First-principles data

[LDA] vulcanite CuTe (space group Pmmn) (remark: doubtful: it includes the strain energy of another functional's geometry): formation energy per atom = 0.0 eV per atom; vs measured: formation enthalpy = -23.19 kJ/mol (powder, 298 K, high-speed emf)
[SevenNet-0 (machine-learned potential)] ordered Na0.5Li0.5TaO3 (space group R3): formation energy per atom = -2.7 eV per atom
[LDA] SnSb2Te4 (space group R-3m), sheet, 1 layer: formation energy per atom = -0.1 eV per atom
[PBE] Pt3MgN3F3 (space group Pm): formation energy per atom = -0.5 eV per atom
[PBE] Sn2PbCaCs4Br12 (space group I4/mmm): formation energy per atom = -1.5 eV per atom
[PBEsol] ordered Zn0.25Cd0.75Se0.5S0.5 (space group Pm): formation energy per atom = -0.6 eV per atom
[r2SCAN+D3(BJ)] ordered Hf0.75Zr0.25Te0.75S0.5Se0.75 (space group Cm): formation energy per atom = -1.4 eV per atom
[PBEsol] AlCuTi (space group P3m1) (remark: doubtful: it includes the strain energy of another functional's geometry): formation energy per atom = -0.1 eV per atom
[PBE] Ga6Te3Se2S, ultrathin sheet: formation energy per atom = -0.5 eV per atom
[PET-MAD-S 1.6 (machine-learned potential)] MoGe (space group P6/mmm): formation energy per atom = -0.1 eV per atom
[RPBE] KHInBP2O9 (space group P-1) (remark: doubtful: it includes the strain energy of another functional's geometry): formation energy per atom = -2.0 eV per atom
[PBE] ordered Hf0.5Zr0.5N (space group P3m1): formation energy per atom = -1.8 eV per atom
[vdW-DF-cx] Bi2MnTe4 (space group R-3m), ultrathin sheet, layer number N = 1: formation energy per atom = -0.1 eV per atom
[PET-OMat-S (machine-learned potential)] InAlSc4N6 (space group C2/m): formation energy per atom = -1.4 eV per atom
[PET-OMAD-S+D3(BJ) (machine-learned potential)] ZrSSe (space group P3m1), ultrathin sheet, layer number N = 1: formation energy per atom = -1.3 eV per atom
[MACE-MPA-0 (machine-learned potential)] ZrSnGeSiO8 (space group I-4): formation energy per atom = -2.4 eV per atom
[SevenNet-l3i5+D3(BJ) (machine-learned potential)] Hf2PbCaO6 (space group I-42m): formation energy per atom = -3.0 eV per atom
[revTPSS] KRbS3 (space group Cmc21): formation energy per atom = -0.9 eV per atom
[MACE-MPA-0 (machine-learned potential)] FeSi-type SnRh: formation energy per atom = -0.5 eV per atom
[PET-OMat-S (machine-learned potential)] cubic Na3SbSe4 (space group I-43m): formation energy per atom = -0.7 eV per atom
[PBEsol] Sr4ZrTiMn2O12 (space group I4/mmm) (remark: not the ground state; doubtful: it includes the strain energy of another functional's geometry): formation energy per atom = -3.0 eV per atom
[SevenNet-l3i5 (machine-learned potential)] WHfN2 (space group P-6m2): formation energy per atom = -0.8 eV per atom
[PET-OMat-S (machine-learned potential)] ordered Ga0.6Al0.4As0.6Sb0.4 (space group R3m): formation energy per atom = -0.3 eV per atom
[r2SCAN] ordered Hf0.25Zr0.75N (space group Pm-3m): formation energy per atom = -1.9 eV per atom
[optB88-vdW] ZrCl4 (space group P2/c): formation energy per atom = -2.1 eV per atom; vs measured: formation enthalpy = -980.5 kJ/mol (single crystal, 298 K)
[r2SCAN+D3(BJ)] Tl3Ga3Se5Te (space group Cm): formation energy per atom = -0.4 eV per atom
[vdW-DF-cx] ordered HfSnSe1.5S2.5 (space group Cm) (remark: doubtful: it includes the strain energy of another functional's geometry): formation energy per atom = -1.1 eV per atom
[PBE] HCdOCl (space group P63mc) (remark: doubtful: it includes the strain energy of another functional's geometry): formation energy per atom = -1.1 eV per atom; vs measured: formation enthalpy = -498 kJ/mol (powder, 298 K, observed value from the National Bureau of Standards thermochemical tables)
[PBE+D3] antifluorite Rb2S (remark: doubtful: it includes the strain energy of another functional's geometry): formation energy per atom = -1.2 eV per atom; vs measured: formation enthalpy = -354 kJ/mol (cubic, 298 K)
[PBE] CuZrSiAs (space group P4/nmm) (remark: doubtful: it includes the strain energy of another functional's geometry): formation energy per atom = -0.6 eV per atom
[r2SCAN] SnTiHf2Y4O14 (space group C2/m): formation energy per atom = -3.6 eV per atom
[PBEsol] 2H-BaMnO3 (space group P63/mmc) (remark: not the ground state; doubtful: it includes the strain energy of another functional's geometry): formation energy per atom = -2.5 eV per atom